Computed values

At the WC level, VPt8 [I4/mmm] (remark: doubtful: it includes the strain energy of another functional's geometry) shows an enthalpy of formation of -0.28 eV per atom. At the LDA level, Mn2Au4Ag3 [C2/m] shows a N(E) within ~0.2 eV of E_F of 0.380 states/eV per atom, a spin polarization near the Fermi level of -21.63 % and a largest atomic spin magnetic moment of 3.835 μB. At the SevenNet-l3i5 (machine-learned potential) level, TiRhCo2 [P4/mmm] shows a C44 of 73.78 GPa, a Poisson's ratio (Voigt–Reuss–Hill average) of 0.363, a polycrystalline longitudinal sound velocity of 5.421 km/s, a transverse elastic wave velocity in the polycrystal of 2.515 km/s and a Debye temperature (elastic) of 360.0 K. At the SCAN+rVV10 level, C14H24N2NiO15P4 [C2/c] ((001) plane strained biaxially by +2%) shows a largest atomic spin magnetic moment of 1.683 μB. According to rev-vdW-DF2, SrPbZn2O2S2 [P3m1] has a median optical excitation energy of 5.454 eV. At the HISS level, ScAuPd4 [F-43m] (with the lattice vectors of ErAuPd4) shows a calculated bandgap energy of 0.00 eV. According to HSE06, Ca2MnO3 [Immm] (under uniaxial strain of +3.6% in the [010] direction) has a net magnetization of 0.00 μ_B/atom. According to HSE06, ordered Sc0.2In0.4Al0.4N [R3m] has an atomic volume of 13.2 Å³ per atom. At the RPA@r²SCAN level, B2Al3N4P [I-4m2] shows an enthalpy of formation of -1.04 eV per atom. According to HSE06, K2InGaSb2 [Cm] has a Debye temperature (elastic) of 160.0 K. At the r²SCAN+D3(BJ) level, SeS2 [Pa-3] shows a calculated bandgap energy of 0.00 eV. According to ωB97X, Ba3ZnP2O [P4/mmm] (under an applied pressure of 4.5 GPa) has a calculated bandgap energy of 5.53 eV. At the optB88-vdW level, Sb2AsTe2 [C2/m] shows a N(E) within ~0.2 eV of E_F of 0.199 states/eV per atom. At the HSE06+D3(BJ) level, C12H6Se6 [C2/c] shows an atomic volume of 14.7 Å³ per atom. As measured, it has a volume of 16.01 Å³/atom (295 K, diffraction). At the HSE06 level, BaSb3 [P2_1/c] ((001) plane strained biaxially by -1.2%) shows a calculated minimum vertical band gap of 1.100 eV, a strain energy E_s of 1.455 meV atom⁻¹ and a mean in-plane stress σ_∥ (positive = tensile) of -0.488 GPa. At the r2SCAN level, CaRuC [P4/nmm] (under an applied pressure of 6 GPa) shows an atomic volume of 17.2 Å³ per atom. At the optB88-vdW level, TiW3S4Se4 [P3m1] shows a N(E) within ~0.4 eV of E_F of 0.150 states/eV per atom. At the r2SCAN level, CaAg2SnSe4 [I-42m] (on the lattice of CaAg2SnS4) shows an average electron effective mass of 0.20 m₀. According to HSE06, Mg6SeS2Te3 [P31m] (ε_biax = +1% in the (0001) plane, all other strains zero) has a calculated bandgap energy of 2.45 eV. At the PBEsol level, MnTe [P6_3/mmc] ((0001) plane strained biaxially by +1%) shows a mean Fermi velocity ⟨v_F⟩ of 3.074 10⁵ m/s, a largest atomic spin magnetic moment of 3.776 μB, a strain energy E_s of 0.852 meV atom⁻¹ and a mean in-plane stress σ_∥ (positive = tensile) of 0.719 GPa. Experiment gives MnTe (P63/mmc) an ordered moment of 4.62 μB (for Mn, at 2 K, by neutron diffraction, on a single crystal). According to SCAN+rVV10, ReB3 [R-3m] (-3% biaxial strain in the (0001) plane) has a calculated bandgap energy of 0.00 eV. According to HSE06, Mn6NiBi2 [P-62m] ((10-10) plane strained biaxially by -2%) has a N(E) within ~0.2 eV of E_F of 0.182 states/eV per atom, a largest atomic spin magnetic moment of 4.487 μB, a strain energy E_s of 3.716 meV atom⁻¹ and a mean in-plane stress σ_∥ (positive = tensile) of -1.496 GPa. According to HSE06, PuIn3 [P4/mmm] ((001) plane strained biaxially by +0.8%) (remark: not the ground state) has a net magnetization of 0.00 μ_B/atom. At the evGW@r²SCAN level, C10H2F4O2S [P-1] (under an applied pressure of 2 GPa) shows a calculated bandgap energy of 5.99 eV.